{"formula": "CsLuW2O8", "sg": "P-3m1", "xc": "DD-r²SCANH with spin-orbit coupling", "theoretical band gap [eV]": 8.33}
{"formula": "LiCo3Al4", "sg": "Im-3m", "xc": "r²SCAN", "theoretical band gap [eV]": 0.00}
{"formula": "BaMgH3Br", "sg": "Pnma", "xc": "r²SCAN0", "theoretical band gap [eV]": 5.41}
{"formula": "LaNbO4", "sg": "Pbcn", "measured": "LaNbO4 (C2/c): optical gap = 4.35 eV (from a fit that allows for excitons, at an unstated temperature, by diffuse reflectance, on a powder)", "xc": "r²SCAN+rVV10", "theoretical band gap [eV]": 4.62}
{"formula": "Tl4ZrS4", "sg": "P-1", "xc": "r²SCAN+rVV10", "theoretical band gap [eV]": 1.76}
{"formula": "Rb2NaPO4", "sg": "P213", "xc": "r²SCAN", "theoretical band gap [eV]": 4.72}
{"formula": "V2S3", "sg": "P21/m", "xc": "r²SCAN+rVV10", "theoretical band gap [eV]": 0.22}
{"formula": "Ba5Sb2O2", "sg": "P4/mmm", "xc": "HSE", "theoretical band gap [eV]": 0.88}
{"formula": "Cd7TlP16", "sg": "P1", "xc": "r²SCANh", "theoretical band gap [eV]": 1.17}
{"formula": "Li2Ba2SrCaSi2N6", "sg": "Cc", "xc": "HSE", "theoretical band gap [eV]": 2.74}
{"formula": "Hf7Mo9Si8", "sg": "Pm", "xc": "r²SCAN", "theoretical band gap [eV]": 0.00}
{"formula": "Ge3TeO9", "sg": "P21/c", "xc": "r²SCAN", "theoretical band gap [eV]": 3.31}
{"formula": "ZnSi2CN2", "sg": "P63mc", "xc": "DD-RSH-CAM with spin-orbit coupling", "theoretical band gap [eV]": 5.53}
{"formula": "Na3O(OH)", "sg": "Pnma", "xc": "HSE", "theoretical band gap [eV]": 3.06}
{"formula": "BiAl2SbO6", "sg": "P-4", "xc": "r²SCAN", "theoretical band gap [eV]": 2.23}
{"formula": "W2Fe7Ga3", "sg": "Immm", "xc": "r²SCAN", "theoretical band gap [eV]": 0.00}
{"formula": "Ti10O19", "sg": "P-1", "xc": "r²SCAN", "theoretical band gap [eV]": 0.00}
{"formula": "V4C3", "sg": "Cmmm", "xc": "r²SCAN", "theoretical band gap [eV]": 0.00}
{"formula": "Ag16FeAl7B8O32", "sg": "P1", "xc": "HSE", "theoretical band gap [eV]": 2.22}
{"formula": "Cu12SnSi5O18", "sg": "P1", "xc": "B3LYP", "theoretical band gap [eV]": 2.47}
{"formula": "In7SiCAs7S32", "sg": "P1", "xc": "r²SCAN+rVV10", "theoretical band gap [eV]": 1.70}
{"formula": "K6Ta3Ni3Zn4As10", "sg": "P-4m2", "xc": "r²SCAN+rVV10", "theoretical band gap [eV]": 0.00}
{"formula": "Ag3F2", "sg": "P63/mmc", "xc": "r²SCAN", "theoretical band gap [eV]": 0.00}
{"formula": "As2O5", "sg": "P212121", "xc": "HSE", "theoretical band gap [eV]": 3.94}